{"formula": "IrCo3Ni", "sg": "R3m", "xc": "r²SCAN", "volume [Å³/atom]": 11.8}
{"formula": "ScNi2P2", "sg": "I4/mmm, No. 139", "xc": "r²SCAN", "formation energy [eV/atom]": -1.02}
{"formula": "InSeF", "sg": "C2/m, No. 12", "case": "ultrathin sheet, 1 layer", "xc": "r2SCAN+D3(BJ)", "ionization energy [eV]": 6.36}
{"formula": "Rb2NaHoF6", "sg": "Fm-3m, No. 225", "case": "substitutional K on the Rb site, 1 in 6", "xc": "SCAN+rVV10", "net spin moment of the cell [μB]": 12, "largest spin moment on one atom [μB]": 3.941}
{"formula": "TaW2Mo2Si10", "sg": "I4/mmm, No. 139", "xc": "revTPSS", "formation energy [eV/atom]": -0.58}
{"formula": "Mg2ScNbO6", "sg": "R3, No. 146", "xc": "r²SCAN", "lattice constant a [Å]": 5.202, "lattice constant c [Å]": 14.05}
{"formula": "6R-TaS2", "case": "substitutional I on the S site (site 1 of 4), 6.25% I", "xc": "vdW-DF-C09", "remark": "doubtful: the cells may differ in a second way, such as a distortion that only some of them made, so their differences needn't come from the stated change", "density of states within about 0.4 eV of the Fermi level [states/eV per atom]": 0.567}
{"formula": "Mg2Y3Sc", "sg": "P4/mmm", "case": "(101) surface, 7.0 Å film", "xc": "v2-sregTM", "remark": "doubtful: the cells may differ in a second way, such as a distortion that only some of them made, so their differences needn't come from the stated change", "work function [eV]": 3.30}
{"formula": "La2Pt4ZnGa3", "sg": "P-4m2", "case": "neutral Pt vacancy (site 2 of 3), 30-atom cell", "xc": "r²SCAN", "density of states within about 0.4 eV of the Fermi level [states/eV per atom]": 0.577}
{"formula": "CsAgSe4", "sg": "P212121", "case": "neutral Se vacancy (next to 2 Ag and 1 Se), 24-atom cell", "xc": "HSE06", "theoretical widest gap near the Fermi level [eV]": 1.891, "theoretical gap between filled and empty levels [eV]": 1.891, "observed": "undoped CsAgSe4 (P212121): band gap 1.63 eV (optical diffuse reflectance)"}
{"formula": "ZnAl4As4Se", "sg": "R3m", "case": "(11-20) surface, 4.0 Å film", "xc": "GGA-PBEsol", "ionization energy [eV]": 5.63}
{"formula": "TiV5", "sg": "Cmmm", "case": "(100) surface, 8.6 Å film", "xc": "LDA", "work function [eV]": 4.91}